Computed values

formula	symmetry	case	experimental value	functional	E_vac − E_CBM [eV]
β-InSe	-	isolated sheet, 1 layer	InSe (layered, R3m): electron affinity = 4.45 eV (few layers)	revPBE+D3	4.2
Ba2Si	Fm-3m, #225	(111) surface, 18.5 Å film	-	DFT (PBEsol)	1.8